In the lab, LiBeAs (P4/nmm) shows a volume of 14.57 Å³/atom (diffraction). With r2SCAN+rVV10, we obtain for LiBeAs [P4/nmm, No. 129] a volume of 14.3 Å³/atom.
Calculations on ZnBeSe2 [I-42d] with HSEsol yield a volume of 19.3 Å³/atom.